formula  symmetry  system  theory  remark  result  lab value
S1 Se1 W1  -  As atom occupying a S lattice site in a sheet, 1 in every 12 substituted  PBE  -  computed widest gap near the Fermi level 1.568 eV; computed gap between filled and empty levels 0.000 eV  -
4H-SnS$_2$  -  -  PBE+rVV10L  -  computed widest gap near the Fermi level 1.050 eV; computed gap between filled and empty levels 1.050 eV  band gap 2.22 eV (4-layer polytype, optical absorption)
Al5 As6 In1  P1  Sn atom occupying an Al lattice site (site 4 of 5), 1 in every 10 substituted  PBEsol  -  computed widest gap near the Fermi level 0.639 eV; computed gap between filled and empty levels 0.000 eV  -
Cd3 S5 Te1 Zn3  P3m1  neutral vacancy on the S sublattice (site 1 of 5), 36-atom supercell  HSE03  -  computed widest gap near the Fermi level 0.915 eV; computed gap between filled and empty levels 0.915 eV  -
Mg4CdZnO6  P-3m1  -  rSCAN  -  computed widest gap near the Fermi level 2.788 eV; computed gap between filled and empty levels 2.788 eV  -
SnGeSSe  Pm  neutral S-on-Se antisite (next to 2 Ge and 1 Sn), 32-atom cell  vdW-DF2  -  computed widest gap near the Fermi level 0.889 eV; computed gap between filled and empty levels 0.889 eV  -
NaBiF2Cl2  P4mm  S substituting for Cl (next to 4 Bi, 4 Cl, 4 F and 1 Na), 1 in 8  HSE06@PBE  -  computed widest gap near the Fermi level 1.870 eV; computed gap between filled and empty levels 1.700 eV; net spin moment of the cell 1 μB; largest spin moment on one atom 0.405 μB  -
S1 Se1 Te2 W2  P3m1  -  rev-vdW-DF2  -  computed widest gap near the Fermi level 0.446 eV; computed gap between filled and empty levels 0.446 eV  -
Cd2 I1 P1  P3m1  neutral vacancy on the P sublattice, 36-atom supercell  LDA  -  computed widest gap near the Fermi level 0.799 eV; computed gap between filled and empty levels 0.000 eV  -
Ca2 I1 N1  R-3m  -  PBE  -  computed widest gap near the Fermi level 2.249 eV; computed gap between filled and empty levels 2.249 eV  -
CdHg3I8  P-42m  -  HSE06@PBE  -  computed widest gap near the Fermi level 2.211 eV; computed gap between filled and empty levels 2.211 eV  -
zircon ThGeO$_4$  -  -  PBE0  -  computed widest gap near the Fermi level 6.568 eV; computed gap between filled and empty levels 6.568 eV  -
Ga2 In1 N6 Sc3  P3m1  -  PBEsol  -  computed widest gap near the Fermi level 1.027 eV; computed gap between filled and empty levels 1.027 eV  -
Ba2 Ca1 O6 W1  I4/m  K atom occupying a Ba lattice site, 1 in every 6 substituted  HSE06  -  computed widest gap near the Fermi level 3.968 eV; computed gap between filled and empty levels 0.000 eV; net spin moment of the cell 1 μB; largest spin moment on one atom 0.094 μB  undoped Ba2 Ca1 O6 W1 (I4/m): optical gap 3.6 eV (at room temperature, from the onset of optical absorption)
ordered Mg$_{0.5}$Zn$_{0.5}$O  P4/mmm  In atom occupying a Mg lattice site, 1 in every 8 substituted  SCAN  -  computed widest gap near the Fermi level 1.828 eV; computed gap between filled and empty levels 0.000 eV  Mg0.5Zn0.5O (alloy, P63mc): band gap 4.5 eV (film)
ordered In$_{0.25}$Ga$_{0.75}$Te  P3m1  -  HSE06  -  computed widest gap near the Fermi level 0.807 eV; computed gap between filled and empty levels 0.807 eV  -
ordered Ge$_{2.5}$Si$_{0.5}$N$_4$  Pm  Bi atom occupying a Ge lattice site (site 1 of 5), 1 in every 10 substituted  PBEsol  -  computed widest gap near the Fermi level 0.674 eV; computed gap between filled and empty levels 0.000 eV  -
SnGeN2  Ima2  In substituting for Sn, 1 in 8  PBEsol  -  computed widest gap near the Fermi level 0.333 eV; computed gap between filled and empty levels 0.000 eV  -
Cd2 Hg1 S3  P3m1  -  PBE  -  computed widest gap near the Fermi level 0.386 eV; computed gap between filled and empty levels 0.386 eV  -
S1 Se1 Zr1  Imma  Cl atom occupying a Se lattice site, 1 in every 8 substituted  AM05  -  computed widest gap near the Fermi level 0.289 eV; computed gap between filled and empty levels 0.000 eV  S1 Se1 Zr1 (P-3m1): band gap 1.46 eV (single crystal, n-type, approximate)
Au1 O2 Y1  P6$_3$/mmc  neutral vacancy on the O sublattice, (0001)-oriented, in-plane biaxial strain of -1.5%, supercell size 32 atoms  HSE06@PBE  -  computed widest gap near the Fermi level 3.338 eV; computed gap between filled and empty levels 3.338 eV  -
O2 Te1 Y2  I4/mmm  neutral vacancy on the O sublattice, 25-atom supercell  r²SCAN  -  computed widest gap near the Fermi level 0.812 eV; computed gap between filled and empty levels 0.377 eV  -
Al2 Li1 Na1 O4  C2/m  neutral Na antisite on the Li site, 32-atom supercell  HSE06@PBE  -  computed widest gap near the Fermi level 7.460 eV; computed gap between filled and empty levels 7.460 eV  -
GeSi2  Pm  neutral Si vacancy (site 6 of 8), 24-atom cell  PBE0  -  computed widest gap near the Fermi level 1.621 eV; computed gap between filled and empty levels 1.621 eV  -
In1 N3 Sc2  Amm2  Pb atom occupying an In lattice site (site 1 of 2), 1 in every 4 substituted  WC  -  computed widest gap near the Fermi level 0.378 eV; computed gap between filled and empty levels 0.000 eV  -
I2 Li4 Pb1 Se2  P4/mmm  -  HSE06  -  computed widest gap near the Fermi level 1.486 eV; computed gap between filled and empty levels 1.486 eV  -
Ba2ZrTiO6  P4mm  neutral Ba-on-Zr antisite, 40-atom cell  r²SCAN+D3(BJ)-ATM  doubtful: the moment doesn't fit the electron count, so bands are partly filled on this k-mesh  computed widest gap near the Fermi level 2.843 eV; computed gap between filled and empty levels 0.000 eV  undoped Ba2ZrTiO6 (alloy, Pm-3m): band gap 3.3 eV (diffuse reflectance)
hexagonal ZnTe  P6$_3$mc  Mn atom occupying a Zn lattice site, 1 in every 18 substituted  HSE06  -  computed widest gap near the Fermi level 2.240 eV; computed gap between filled and empty levels 2.240 eV; net spin moment of the cell 5 μB; largest spin moment on one atom 4.391 μB  ZnTe (P63mc): band gap 2.3 eV (nanostructure, micro-photoluminescence of single nanowires at room temperature)
ordered AlSe$_{0.5}$S$_{0.5}$  P-6m2  As atom occupying a S lattice site, 1 in every 18 substituted  HSEsol  -  computed widest gap near the Fermi level 1.026 eV; computed gap between filled and empty levels 0.415 eV; net spin moment of the cell 1 μB; largest spin moment on one atom 0.216 μB  -
ordered MoS$_{1.75}$Se$_{0.25}$  Cm  Cr atom occupying a Mo lattice site (site 1 of 4), 25% Cr doping  optB88-vdW  doubtful  computed widest gap near the Fermi level 0.335 eV; computed gap between filled and empty levels 0.335 eV  -
alpha-cristobalite SiO2  P41212  Ge substituting for Si, 1 in 8  HSE06@PBE  -  computed widest gap near the Fermi level 7.199 eV; computed gap between filled and empty levels 7.199 eV  undoped SiO2 (phase not stated): band gap 9.0 eV (300 K)
As3 Li4 P1 Zn4  P-43m  -  HSE06  -  computed widest gap near the Fermi level 1.604 eV; computed gap between filled and empty levels 1.604 eV  -